{"formula": "Pb2SnSiP4", "sg": "No. 82", "xc": "LDA", "remark": "doubtful: it relaxed to a cell whose proportions differ from the given one's by over 8%", "V/N [Å³/atom]": 23}
{"formula": "Sr2MnReO6", "sg": "No. 225", "xc": "GGA-PBEsol", "remark": "doubtful", "V/N [Å³/atom]": 12}
{"formula": "Ge5Si2", "sg": "No. 160", "case": "P = 3 GPa", "xc": "GGA-PBEsol", "V/N [Å³/atom]": 21}
{"formula": "IrRh5Al8", "sg": "No. 10", "case": "ε_biax = -0.75% in the (001) plane", "xc": "GGA-PBEsol", "V/N [Å³/atom]": 15}
{"formula": "Hf", "sg": "No. 229", "xc": "r²SCAN", "V/N [Å³/atom]": 22, "expt.": "Hf (P63/mmc): volume 22.35 Å³/atom (diffraction)"}
{"formula": "InGa3P4", "sg": "No. 156", "xc": "GFN1-xTB (tight binding)", "V/N [Å³/atom]": 23}
{"formula": "Cu4Rh", "sg": "No. 87", "xc": "SevenNet-l3i5 (machine-learned potential)", "V/N [Å³/atom]": 12}
{"formula": "C10H4N2S2", "sg": "No. 2", "case": "ε_biax = +1% in the (010) plane", "xc": "rVV10", "V/N [Å³/atom]": 12, "expt.": "unstrained C10H4N2S2 (P-1): volume 12.78 Å³/atom (173 K, diffraction)"}
{"formula": "Mn2PtAl3", "sg": "No. 47", "case": "ferromagnetic alignment", "xc": "GGA-PBEsol", "V/N [Å³/atom]": 13}
{"formula": "VTiAs2", "sg": "Pmc21", "xc": "HSE", "V/N [Å³/atom]": 16}
{"formula": "V8Ge", "sg": "I4/mmm", "xc": "HSE", "V/N [Å³/atom]": 13}
{"formula": "C2HgN2", "sg": "No. 122", "xc": "rev-vdW-DF2", "remark": "doubtful: it relaxed to a cell whose proportions differ from the given one's by over 8%", "V/N [Å³/atom]": 21, "expt.": "volume 20.64 Å³/atom (diffraction)"}
{"formula": "Li2Lu2Pd2PbSi", "sg": "No. 160", "xc": "HSE", "V/N [Å³/atom]": 17}
{"formula": "SnPtSSe3", "sg": "No. 6", "xc": "MACE-MPA-0+D3(BJ) (machine-learned potential)", "V/N [Å³/atom]": 22}
{"formula": "FeCo5Ga2", "sg": "No. 139", "case": "[100] axis strained uniaxially by +1%", "xc": "GGA-PBEsol", "V/N [Å³/atom]": 11}
{"formula": "In6AlSb3As4", "sg": "No. 160", "xc": "GGA-PBEsol", "V/N [Å³/atom]": 24}
{"formula": "In2Al5P5As2", "sg": "No. 160", "xc": "r²SCAN", "V/N [Å³/atom]": 23}
{"formula": "BaPd2O4", "sg": "P21/m", "xc": "r²SCAN", "V/N [Å³/atom]": 14}
{"formula": "Ga2Al2BAs5", "sg": "No. 160", "case": "[0001] axis strained uniaxially by -1.2%", "xc": "r²SCAN", "V/N [Å³/atom]": 21}
{"formula": "Pb2Sn2S3Te", "sg": "No. 25", "case": "[100] axis strained uniaxially by -3.6%", "xc": "PET-OMat-S (machine-learned potential)", "V/N [Å³/atom]": 28}
{"formula": "Ag5SbTe4", "sg": "No. 12", "xc": "PET-MAD-S 1.6 (machine-learned potential)", "V/N [Å³/atom]": 26}
{"formula": "Ni3HgAlGa", "sg": "No. 47", "xc": "MACE-MPA-0 (machine-learned potential)", "V/N [Å³/atom]": 13}
{"formula": "CH8AsN3O4", "sg": "No. 14", "case": "P = 8 GPa", "xc": "r2SCAN+D3(BJ)", "V/N [Å³/atom]": 7, "expt.": "CH8AsN3O4 (P21/c) at ambient pressure: volume 9.58 Å³/atom (295 K, diffraction)"}
{"formula": "Sr2Cu3O5", "sg": "No. 65", "case": "[100] axis strained uniaxially by -0.8%", "xc": "SevenNet-0 (machine-learned potential)", "V/N [Å³/atom]": 14}